First-principles data

At the optB88-vdW level, a neutral vacancy on the chromium sublattice (6-fold site) in CuCr5Se8 (space group I-4m2) (28-atom supercell) shows a density of states within about 0.4 eV of the Fermi level of 0.397 states/eV per atom, a spin polarisation near the Fermi level of 71.54 %, a net spin moment of the cell of 24.07 μB and a largest spin moment on one atom of 3.225 μB.
According to WC, Hf3Zr3GaBi2 (space group P-62m) has a calculated band gap of 0.00 eV.
According to SOGGA, Y2TiIrSi2 (space group P-4m2) has a density of states within about 0.4 eV of the Fermi level of 0.801 states/eV per atom, a spin polarisation near the Fermi level of 0.03 % and a largest spin moment on one atom of 0.179 μB.
At the DFT-HSE06 level, a (001) slab of InNiO3 (space group Pnma) (10.2 Å thick film) shows an ionization potential of 6.44 eV.
According to DFT-r2SCAN, a neutral Sb-on-Cd antisite in CdSb2 (space group I4122) (24-atom cell) has a mean outward shift of the defect site's first shell of neighbours of 0.118 Å and a largest shift of a host atom of 0.165 Å.
According to optPBE-vdW, Pb substituting for Ti (8-fold site) in Ti5Si3 (space group P63/mcm) (1 in 30) has a density of states within about 0.4 eV of the Fermi level of 0.765 states/eV per atom.
According to HLE16, a neutral W vacancy (next to 3 S and 3 Se) in W2SSeTe2 (space group P3m1) (24-atom cell) has a calculated gap between filled and empty levels of 0.000 eV.
According to SevenNet-l3i5 (machine-learned potential), CuPtF6 (space group R-3) has a volume of 12.8 Å³ per atom. In experiments on CuPtF6 (P-1), the volume is 12.28 Å³/atom (diffraction).
At the DFT-r2SCAN level, a neutral La interstitial in La6Ga2NO (space group Fm-3m) (30-atom cell, from the pure elements) shows a defect formation energy of 3.12 eV.
At the MS1 level, neutral interstitial aluminum in CsH4AlO2F4 (space group C2/c) (24-atom supercell) (remark: doubtful: differences from other cells or methods may come from unequal k-meshes, smearings or other settings) shows a largest spin moment on one atom of 0.199 μB.
At the mBEEF level, copper replacing palladium in MgPtPd2 (space group P4/mmm) (on 1 of 16 sublattice sites) (remark: doubtful: it includes the strain energy of another functional's geometry) shows a substitution energy of 0.13 eV.
At the PET-MAD-S 1.6+D3(BJ) (machine-learned potential) level, ordered Sn0.5Ge0.5Bi2Se4 (space group Cm) shows a bulk modulus of 34 GPa.
At the PET-OMAD-S+D3(BJ) (machine-learned potential) level, Al2Se5 (space group C2/m) shows an energy of formation of -0.53 eV per atom.
According to DFT-PBEsol, arsenic replacing selenium (next to 2 Ge and 1 Sn) in a sheet of ordered Sn0.5Ge0.5Se (on 1 of 16 sublattice sites) has a substitution energy of 1.24 eV.
At the N12-SX level, Mg8Au3Sn2 (space group Cmmm) shows a calculated band gap of 0.00 eV.
At the HSE06+D3(BJ) level, a neutral Bi vacancy in Pt2BiSe3 (space group R-3m) (48-atom cell) shows a density of states within about 0.4 eV of the Fermi level of 0.314 states/eV per atom.
At the mBEEF level, BaSrO4 (space group Pmmm) (remark: doubtful: it includes the strain energy of another functional's geometry) shows an energy of mixing from SrO2 and BaO2 in the Immm structure of 29.44 meV/atom.
At the HISS level, a neutral vacancy on the tin sublattice (site 1 of 2) in HfSn2PtS8 (space group P3m1) (36-atom supercell) shows a calculated widest gap near the Fermi level of 1.096 eV and a calculated gap between filled and empty levels of 1.096 eV.
According to DFT-r2SCAN, Sc5GeS5 (space group C2/m) has a lattice constant a of 11.77 Å, a lattice constant b of 5.259 Å, a lattice constant c of 7.435 Å, a density of 3.480 g/cm³, a mean distance to the nearest neighbour of 2.597 Å and a β of the conventional cell of 108.4 °.
According to v2-sregTM, a (110) slab of Pt3Ni2Au (space group P4/mmm) (7.7 Å thick film) has a work function of 5.29 eV.
According to DFT-PBEsol, a (110) slab of TaPd2Cu (space group P4/mmm) (10.0 Å thick film) has a density of states within about 0.2 eV of the Fermi level of 0.648 states/eV per atom.
According to r²SCAN+SOC, MnIr4 (space group I4/m) (remark: not the ground state) has a density of states within about 0.4 eV of the Fermi level of 0.815 states/eV per atom, a largest spin moment on one atom of 3.571 μB and a largest orbital moment on one atom, in size of 0.083 μB.
At the r²SCAN+rVV10 level, a (100) slab of delta-TaNO (7.8 Å thick film) shows an ionization potential of 6.56 eV.
According to DFT-HSE06, a (100) slab of Cu5Zn2Al (space group I4/mmm) (9.3 Å thick film) has a work function of 4.42 eV.